{"compound": "tetragonal ScInAl₂N₄", "space_group": "P-4m2, no. 115", "system": "(001) biaxial strain, ε = +0.8%", "method": "HSE06 hybrid DFT", "computed bandgap [eV]": 3.12}
{"compound": "rhombohedral MgCd₂Zn₂O₅", "space_group": "R3m, no. 160", "method": "DFT-LDA", "computed bandgap [eV]": 0.18}
{"compound": "trigonal Ga₃PSb₂", "space_group": "P3m1, no. 156", "method": "HISS+SOC", "computed bandgap [eV]": 0.00}
{"compound": "orthorhombic PbI₂", "space_group": "Cmc2₁, no. 36", "method": "BEEF-vdW", "computed bandgap [eV]": 2.48, "measured": "PbI2 (P-3m1): band gap = 2.3 eV"}
{"compound": "rhombohedral RaSrSTe", "space_group": "R3m, no. 160", "method": "HSE06 hybrid DFT", "computed bandgap [eV]": 2.51}
{"compound": "MnCo2AuN", "space_group": "P4/mmm", "method": "HSE06 hybrid DFT", "computed bandgap [eV]": 0.00}
{"compound": "orthorhombic Ti₄PtAg", "space_group": "Cmmm, no. 65", "method": "HSE06 hybrid DFT", "remark": "doubtful: it relaxed to a cell whose proportions differ from the given one's by over 8%", "computed bandgap [eV]": 0.00}
{"compound": "monoclinic AuBO₂", "space_group": "Cc, no. 9", "method": "evGW0@r2SCAN", "computed bandgap [eV]": 2.96}
{"compound": "monoclinic AgInGa₄Te₂S₂Se₄", "space_group": "P2, no. 3", "method": "GGA-PBEsol", "computed bandgap [eV]": 0.39}
{"compound": "tetragonal Ba₂CaWO₆", "space_group": "I4/m, no. 87", "method": "HSE06 hybrid DFT", "computed bandgap [eV]": 4.32, "measured": "band gap = 3.6 eV (powder, diffuse reflectance)"}
{"compound": "orthorhombic Ga₃AlAsP₃", "space_group": "Pmm2, no. 25", "method": "r2SCAN meta-GGA", "computed bandgap [eV]": 1.71}
{"compound": "tetragonal Pb₂TiSiO₆", "space_group": "P4/mmm, no. 123", "method": "mBEEF", "computed bandgap [eV]": 1.33}
{"compound": "Y4PAsBi2", "space_group": "P2/m", "method": "HSE06 hybrid DFT", "computed bandgap [eV]": 0.00}
{"compound": "triclinic NbSnS₂Se₂", "space_group": "P-1, no. 2", "method": "HSE06+D3(BJ)", "computed bandgap [eV]": 0.00}
{"compound": "rhombohedral Al₃InS₆", "space_group": "R3, no. 146", "method": "r2SCAN meta-GGA", "computed bandgap [eV]": 2.61}
{"compound": "hexagonal Ca₄N₂ClI", "space_group": "P-6m2, no. 187", "system": "pressure: 8 GPa", "method": "DFT-LDA", "computed bandgap [eV]": 1.98}
{"compound": "A-type Y₂O₃", "space_group": "P-3m1, no. 164", "method": "GGA-PBEsol", "computed bandgap [eV]": 4.12, "measured": "Y2O3 (Ia-3): optical gap = 5.61 eV (polycrystal, Tauc analysis of the UV absorption edge)"}
{"compound": "trigonal BaCa₂Sb₂", "space_group": "P-3m1, no. 164", "method": "EV93", "computed bandgap [eV]": 1.52}
{"compound": "monoclinic CuNbO₃", "space_group": "C2/m, no. 12", "system": "+3% biaxial strain in (100), no Poisson relaxation", "method": "DD-RSH-CAM", "computed bandgap [eV]": 3.10, "measured": "unstrained CuNbO3 (C2/m): band gap = 1.89 eV (powder, diffuse reflectance)"}
{"compound": "trigonal RbAu₃Se₂", "space_group": "P-3m1, no. 164", "method": "mBEEF", "computed bandgap [eV]": 2.07}
{"compound": "tetragonal YGaO₂S", "space_group": "P4mm, no. 99", "method": "r2SCAN+rVV10", "computed bandgap [eV]": 2.60}
{"compound": "Al2PAs", "space_group": "P-4m2", "system": "-3% biaxial strain in the (110) plane", "method": "GGA-PBEsol", "computed bandgap [eV]": 1.06}
{"compound": "cubic Ba₂FeH₆", "space_group": "Fm-3m, no. 225", "method": "HSE06 hybrid DFT", "computed bandgap [eV]": 3.39}
{"compound": "tetragonal CaCdF₄", "space_group": "P4/mmm, no. 123", "method": "HISS+SOC", "computed bandgap [eV]": 7.52}
{"compound": "tetragonal TiPtPd₂", "space_group": "P4/mmm, no. 123", "method": "HSE12", "computed bandgap [eV]": 0.00}
{"compound": "tetragonal MgCdZn₂O₄", "space_group": "I-4m2, no. 119", "system": "(001) biaxial strain, ε = +3%", "method": "HSE06 hybrid DFT", "computed bandgap [eV]": 1.92}
{"compound": "tetragonal Ca₂AgAlS₄", "space_group": "I-42m, no. 121", "method": "GW (G0W0@r2SCAN)", "computed bandgap [eV]": 3.52}
{"compound": "rhombohedral TiHgSe₂", "space_group": "R3m, no. 160", "method": "HSE06 hybrid DFT", "computed bandgap [eV]": 0.00}
{"compound": "zincblende LuN", "method": "r2SCANh", "computed bandgap [eV]": 3.23, "measured": "LuN (rock-salt, Fm-3m): band gap = 1.6 eV"}
{"compound": "FrKBr2", "space_group": "R-3m", "method": "HSE06 hybrid DFT", "computed bandgap [eV]": 5.11}
{"compound": "tetragonal CaSiN₂", "space_group": "I-42d, no. 122", "method": "mTASK", "computed bandgap [eV]": 5.72, "measured": "CaSiN2 (orthorhombic, Pbca): optical gap = 4.16 eV (powder, diffuse reflection spectrum)"}
{"compound": "orthorhombic SnSi₅", "space_group": "Cmc2₁, no. 36", "system": "lattice parameters set to GeSi₅ values", "method": "DFT-LDA", "remark": "doubtful: the gap is so narrow that the bands may be crossed or inverted", "computed bandgap [eV]": 0.06}